Within HSE, the (100) surface of In4GaN5 [Imm2] (3.4 Å film) is found to have a calculated smallest valence-to-conduction band gap at the same k-point of 2.465 eV. Measurements on Ga0.2In0.8N (alloy, P63mc) find a band gap of 0.98 eV (film, 10 K, photoluminescence).

A neutral H monovacancy (VH) (site 2 of 2) in CaCdCl2H2O2 [P3m1] (simulation box of 32 atoms) was studied in r²SCAN (remark: doubtful), where its calculated largest eigenvalue gap in the neighborhood of the Fermi level equals 2.082 eV.